Calculated properties

Crystal, Space group, Case, Theory, Theoretical smallest direct gap [eV], experimental value
rock salt silver chloride, -, at a pressure of 2 GPa, DFT (r2SCAN), 3.656, "AgCl (Fm-3m) at ambient pressure: smallest direct gap 5.15 eV (single crystal, direct transition at zone centre)"
Pb₂SbNbO₆, Amm2, "+2% equibiaxial strain in (010), other strain components zero", LAK, 2.208, -
InAlO3, R3m, -3% biaxial strain in the (11-20) plane, HSE06@PBE, 4.309, -
ordered In₀.₅Ga₀.₅N, P3m1, uniaxially strained by -2% along [112̄0], PBE0@PBE, 1.904, "In0.5Ga0.5N (alloy, wurtzite, P63mc): band gap 1.75 eV (film, 295 K, optical absorption)"
CuAu-I ordered InGaAs2, P-4m2, -, hybrid DFT (HSE06), 0.393, "Ga0.5In0.5As (alloy, F-43m): band gap 0.72 eV (polycrystal, 300 K, direct, n = 5e16 to 2.5e18 cm-3, photoconductivity)"
InGaS2, R3m, -, r2SCAN+D3(BJ), 1.374, -
2H-SiC, P63mc, -, GW (G₀W₀@PBE), 4.945, "SiC (3C, F-43m): smallest direct gap 6.0 eV (298 K)"
B2 potassium bromide, -, -, hybrid DFT (HSE06), 5.348, KBr (Fm-3m): band gap 7.4 eV
cassiterite (tin dioxide), -, -, PW91, 1.001, band gap 3.5 eV (rutile)
2H-tin disulfide, -, "-3.6% uniaxial deformation along [11̄00], cell otherwise fixed", HSE06@PBE, 2.696, "unstrained SnS2 (CdI2 type, P-3m1): smallest direct gap 2.88 eV (single crystal, forbidden direct transitions, optical absorption)"
AgCu₃Cl₄, P4̄3m, -, hybrid DFT (HSE06), 2.230, -
tetragonal perovskite BTO, -, "+1.6% equibiaxial strain in (110), other strain components zero", DFT (LDA), 2.143, "unstrained BaTiO3 (P4mm): smallest direct gap 3.05 eV (298 K, optical absorption)"
ordered GaTe₀.₂₅Se₀.₇₅, P3m1, at a pressure of 2 GPa, HSE06@PBE, 1.139, -
ZnHg₂Te₃, C2, -, PBE0@PBE, 1.956, -
HfZr3O8, R-3m, -, DFT (LDA), 3.573, -
LaLuO3, P3m1, +2.4% biaxial strain in the (0001) plane, TPSS, 4.472, "LaLuO3 (Pnma): optical gap 5.6 eV (at an unstated temperature, on a single crystal)"